Calculated properties

As substituting for Si (site 2 of 4) in Ge3Si7 (Imm2) (14.3% As) was studied in DFT (PBEsol), where its lattice constant a equals 3.940 Å, its lattice constant b equals 19.44 Å, its lattice constant c equals 5.526 Å, its mean distance from the doped site to its 4 nearest neighbours equals 2.461 Å and its change in volume per atom equals 1.264 %.
Within DFT (r2SCAN), a neutral copper monovacancy in orthorhombic magnesium copper antimonide (Mg6CuSb) (Amm2, orthorhombic) (supercell size: 32 atoms) is found to have a mean outward shift of the defect site's first shell of neighbours of 0.011 Å and a largest shift of a host atom of 0.124 Å.
Within DFT (PBE), an atomically thin sheet of 1T-HfS2 (P-3m1, trigonal) (3-layer-thick film) is found to have an ionization potential of 6.54 eV.
rutile TiO2 (100) (P4_2/mnm, tetragonal) (d_slab = 11.6 Å) was studied in Buckingham (force field), where its surface energy equals 2.10 J/m². When TiO2 (rutile, P42/mnm) is measured, the mean surface energy is 2.2 J/m² (calorimetry).
A neutral silver antisite on the nickel site in tetragonal Ni-Ag-Al compound NiAg2Al3 (P4/mmm, tetragonal) (24 atoms per supercell, pure elements as reference) was studied in DFT (PBE), where its formation energy equals 1.99 eV.
Within LAK, the (010) face of orthorhombic lutetium scandium nitride (LuSc2N3) (Immm, orthorhombic) (d_slab = 4.6 Å) (remark: doubtful: it includes the strain energy of another functional's geometry) is found to have a surface energy of 1.23 J/m².
hexagonal Ge (P6_3/mmc, hexagonal) was studied in DFT (PBEsol) (remark: doubtful), where its density of states within about 0.4 eV of the Fermi level equals 0.456 states/eV per atom.
trigonal BaTaSbO6 (11-20) (P312, trigonal) (d_slab = 10.7 Å) was studied in DFT (PBEsol), where its electron affinity equals 4.66 eV.
β-Si3N4 (P6_3/m, hexagonal) was studied in PBE+D3 (remark: doubtful: it includes the strain energy of another functional's geometry), where its formation energy equals -1.17 eV per atom. When it is measured, the formation enthalpy is -828 kJ/mol (powder, 298.15 K, fluorine combustion calorimetry).
Within r2SCAN+rVV10, HfSnS2Se2 (Pm) (remark: doubtful: it includes the strain energy of another functional's geometry) is found to have a formation energy of -1.06 eV per atom.
An atomically thin sheet of rhombohedral tantalum sulfide (TaS2) (R-3m, rhombohedral) (layer number N = 1) was studied in rSCAN (remark: doubtful: it includes the strain energy of another functional's geometry), where its cleavage energy equals 0.03 J/m².
Within DFT (PBE), orthorhombic Pt5NiGe3Si (Amm2, orthorhombic) is found to have a density of states within about 0.2 eV of the Fermi level of 0.409 states/eV per atom.
orthorhombic scandium germanide (ScGe) (Cmcm, orthorhombic) was studied in DFT (PBE), where its density of states within about 0.2 eV of the Fermi level equals 0.516 states/eV per atom and its mean Fermi velocity equals 4.411 10⁵ m/s.
Within PBE+D3(BJ), orthorhombic CuSbS2 (100) (Pnma, orthorhombic) (d_slab = 15.0 Å) is found to have an electron affinity of 4.78 eV. Experiment gives CuSbS2 (Pnma) an electron affinity of 3.43 eV (XPS).
coesite (SiO2) (C2/c, monoclinic) was studied in HSE06@PBE, where its computed widest gap near the Fermi level equals 7.584 eV and its computed gap between filled and empty levels equals 7.584 eV. Measurements on SiO2 (amorphous) find a band gap of 8.9 eV (approximate).
Within MACE-MPA-0 (machine-learned potential), the (100) face of orthorhombic platinum palladium silicide (PtPdSi2) (Pmn2_1, orthorhombic) (d_slab = 5.3 Å) is found to have a surface energy of 1.39 J/m².
Within DFT (PBE), the (11-20) face of rhombohedral yttrium aluminum oxide (YAlO3) (R-3c, rhombohedral) (d_slab = 10.5 Å) is found to have an electron affinity of 2.53 eV.
Within DFT (PBE), orthorhombic Ni2GeSi (010) (Pmn2_1, orthorhombic) (d_slab = 10.7 Å) is found to have a mean distance to the nearest neighbour of 2.331 Å, a distance between the film's outermost nuclei of 9.872 Å and a shortest distance between two atoms of 2.267 Å.
Within DFT (PBE), BaZrAl4Si4 (P2/m) is found to have a volume of 21.0 Å³ per atom.
A sheet of C (R-3m) (2 layers) was studied in rev-vdW-DF2 (remark: doubtful), where its work function equals 4.43 eV. Experiment gives C (graphene, P63/mmc) a work function of 4.6 eV (monolayer).
Within DFT (PBEsol), orthorhombic Cu-Mn-Sn compound Cu2MnSn (100) (Ama2, orthorhombic) (d_slab = 8.5 Å) (remark: not the ground state) is found to have a net magnetic moment of 0.81 μB per atom.
Within DFT (PBE), 3R-CuRhO2 (10-10) (d_slab = 5.4 Å) is found to have a work function of 4.99 eV.
Within LAK, monoclinic gallium aluminum arsenide (GaAl5As6) (Cm, monoclinic) is found to have a computed widest gap near the Fermi level of 1.856 eV and a computed gap between filled and empty levels of 1.856 eV.
Within r2SCAN+rVV10, the (110) surface of rock-salt SnSe (Fm-3m) (6.3 Å film) (remark: doubtful: it includes the strain energy of another functional's geometry) is found to have a surface energy of 0.65 J/m².